Simulation summary

PBE0@PBE run on MgZnF4 (Cmmm), (100) surface, 13.4 Å film finished: calculated minimum direct band gap = 7.510 eV
HSEsol run on WMoS3Se (Pm), sheet, 3 layers finished: calculated minimum direct band gap = 1.347 eV
DFT (PBEsol) run on α-KHF2 (I4/mcm), (100) slab, 14.0 Å film finished: calculated minimum direct band gap = 6.892 eV
DFT (PBE) run on rhombohedral MoS2 finished: calculated minimum direct band gap = 1.772 eV
HSE06@PBE run on CaCd2Sb2 (P-3m1), (10-11) slab, 10.6 Å film finished: calculated minimum direct band gap = 1.296 eV
PBE+D3(BJ) run on tetragonal BiOI (P4/nmm) finished: calculated minimum direct band gap = 1.857 eV; vs observed: smallest direct gap 1.94 eV (298 K, optical absorption)
HSEsol run on PbHgSeTe (P6_3mc), atomically thin sheet, 2 layers (remark: doubtful: the step to a band edge, which was taken from another method's bands, may not hold here) finished: calculated minimum direct band gap = 0.749 eV
HSE06@PBE run on Pb6S5Se (P-3m1), (10-10) surface, 3.7 Å film finished: calculated minimum direct band gap = 1.606 eV
HSE03 run on AgHF2 (R-3m) finished: calculated minimum direct band gap = 3.259 eV
HSE06@PBE run on Hf3ZrSe8 (P2/m), atomically thin sheet, 2 layers finished: calculated minimum direct band gap = 1.167 eV
PBEsol+D3(BJ) run on MgPbO2 (P4/nmm), (100) surface, 8.0 Å film finished: calculated minimum direct band gap = 0.308 eV
HSE06 hybrid DFT run on GeSi3 (C2/m) finished: calculated minimum direct band gap = 1.506 eV
HSE06 hybrid DFT run on Pb2SSe (R-3m), (11-20) slab, 8.6 Å film finished: calculated minimum direct band gap = 1.947 eV; vs observed: bulk PbS0.5Se0.5 (alloy, Fm-3m): band gap 0.33 eV (300 K)
HSE06@PBE run on InGa2P2As (Cm), (010) slab, 6.0 Å film finished: calculated minimum direct band gap = 1.587 eV
HSE06@PBE run on monoclinic InGaO3 finished: calculated minimum direct band gap = 3.420 eV; vs observed: band gap 3.3 eV (β-Ga2O3 type, approximate)
rev-vdW-DF2 run on HfSnS4 (C2/m), atomically thin sheet, 1 layer finished: calculated minimum direct band gap = 0.933 eV